crystal; symmetry; system; experimental value; functional; result
Al₅As₄GaN₂; Cm; -; -; vdW-DF; density of states within about 0.4 eV of the Fermi level 0.107 states/eV per atom
Al₈Fe₄Lu; I4/mmm; -; ordered moment = 1.3 μB (for Fe); hybrid DFT (HSE06); "density of states within about 0.4 eV of the Fermi level 0.325 states/eV per atom; spin polarisation near the Fermi level -28.24 %; largest spin moment on one atom 2.529 μB"
AgCu₄In; F4̄3m; -; -; DFT (r2SCAN); density of states within about 0.4 eV of the Fermi level 0.335 states/eV per atom
La₃O₆Zn; Cmc2₁; Al incorporated on the Zn sublattice (AlZn), sublattice concentration 1/4; -; DFT-PBEsol; density of states within about 0.4 eV of the Fermi level 0.795 states/eV per atom
Mo₂Si₁₀TaW₂; I4/mmm; Sn incorporated on the Si sublattice (SnSi) (next to 5 Si, 1 Ta and 4 W), 5% Sn substitution; -; DFT (r2SCAN); density of states within about 0.4 eV of the Fermi level 0.169 states/eV per atom
CoHf₂V₃; R3̄m; neutral N at an interstitial site (Nᵢ), periodic cell with 24 atoms; -; DFT (r2SCAN); density of states within about 0.4 eV of the Fermi level 0.904 states/eV per atom
InIr₂Ti₂; P4/mbm; neutral In-on-Ir antisite defect (InIr), periodic cell with 40 atoms; -; r2SCAN+SOC; density of states within about 0.4 eV of the Fermi level 0.515 states/eV per atom
AlCu₆Ti₃; Amm2; Co incorporated on the Cu sublattice (CoCu) (site 6 of 6), 8.33% Co substitution; -; GAM; "density of states within about 0.4 eV of the Fermi level 0.695 states/eV per atom; spin polarisation near the Fermi level 5.99 %; net spin moment of the cell 0.434 μB; largest spin moment on one atom 0.880 μB"
Cu3Ge; P63/mmc; -; -; DFT (LDA); density of states within about 0.4 eV of the Fermi level 0.273 states/eV per atom
Cu₁₄SnZn; Amm2; neutral missing Cu atom (VCu) (site 5 of 7), periodic cell with 48 atoms; -; DFT-PBEsol; density of states within about 0.4 eV of the Fermi level 0.312 states/eV per atom
Ge₅PbRh₈Si₂; P1; middle dopant–dopant configuration; -; hybrid DFT (HSE06); density of states within about 0.4 eV of the Fermi level 0.323 states/eV per atom
MgTiPd; P4/nmm; neutral Ti vacancy, 54-atom cell; -; hybrid DFT (HSE06); density of states within about 0.4 eV of the Fermi level 0.460 states/eV per atom
La₄Sn₃; I4̄3d; Ca incorporated on the La sublattice (CaLa), 12.5% Ca substitution; -; DFT-PBEsol; density of states within about 0.4 eV of the Fermi level 0.752 states/eV per atom
Ge₂Ru₃Sc₃Si; P6̄2m; neutral Sc-on-Ru antisite defect (ScRu), periodic cell with 27 atoms; -; rev-vdW-DF2; density of states within about 0.4 eV of the Fermi level 0.427 states/eV per atom
Sr2Pd4In3Ga; P-4m2; K substituting for Sr, 1 in 8; -; hybrid DFT (HSE06); density of states within about 0.4 eV of the Fermi level 0.391 states/eV per atom
Au₂Ca; Imma; neutral missing Ca atom (VCa), periodic cell with 24 atoms; -; DFT-PBEsol; density of states within about 0.4 eV of the Fermi level 0.310 states/eV per atom